Calculated properties

## K<sub>6</sub>VBr<sub>8</sub> [No. 225]
r²SCAN+U+rVV10 results
theoretical minimum vertical gap between the valence and conduction bands: 3.10 eV

## beryl (Be<sub>3</sub>Al<sub>2</sub>Si<sub>6</sub>O<sub>18</sub>)
HSE results
theoretical minimum vertical gap between the valence and conduction bands: 7.32 eV
theoretical energy gap including spin-orbit interaction: 7.23 eV
lab value: band gap 8.9 eV (single crystal, 300 K, estimate from VUV reflection and luminescence excitation spectra)

## Sb<sub>2</sub>Se<sub>2</sub>S [No. 160]
GW (G0W0 from r²SCAN) results
theoretical minimum vertical gap between the valence and conduction bands: 0.66 eV
QP weight at the VBM: 0.75
Z<sub>CBM</sub>: 0.77
theoretical energy gap including spin-orbit interaction: 0.54 eV
theoretical smallest direct gap including spin–orbit coupling (SOC): 0.54 eV
lab value: Sb2Se2S (alloy, Pnma): band gap 1.25 eV (nanostructure, optical absorption)

## CsTiO(AsO<sub>4</sub>) [No. 33]
r²SCAN results
theoretical minimum vertical gap between the valence and conduction bands: 3.54 eV